Simulation summary

MACE-MPA-0 (machine-learned potential) predicts that Cu5Sn2 (P4/mmm) has a G_Hill of 24.80 GPa, a VRH-averaged elastic modulus E of 68.49 GPa, a second-order elastic constant C11 of 104.2 GPa, a second-order elastic constant C12 of 90.04 GPa, a second-order elastic constant C13 of 86.00 GPa and a second-order elastic constant C33 of 135.8 GPa.

MACE-MPA-0 (machine-learned potential) predicts that KNa2PO3S (Cm, no. 8) has a bulk elastic modulus of 37 GPa.

PBEsol predicts that HgZn4Te5 (R3m, no. 160) (under an applied pressure of 2 GPa) has a calculated minimum vertical band gap of 0.552 eV.

PBEsol+SOC predicts that Zr4RuPd (P4/mmm) has a mean density of states in a window of roughly ±0.2 eV centred on E_F of 0.840 states/eV per atom.

HSE06 gives Mg2CdHgTe4 (P3m1, no. 156) (ε_biax = -1% in the (0001) plane) a calculated bandgap of 1.4 eV.

HSE06 gives rutile-type RuO2 (+0.5% uniaxial deformation along [100]) an average volume per atom of 10 Å3/atom. Experiment gives unstrained RuO2 (P42/mnm) a volume of 10.46 Å³/atom (diffraction).

r2SCAN+D3(BJ) gives KB2SbO6 (R-3) an orientationally averaged electronic relative permittivity ε_r,∞ of 2.761, a n_∞ (orientational average) of 1.661 and a Δn (n_e − n_o) of -0.185.

HSE06 gives SnPtS2Se2 (P-6m2, no. 187) (remark: doubtful: it includes the strain energy of another functional's geometry) an E_form of 0.0 eV/atom.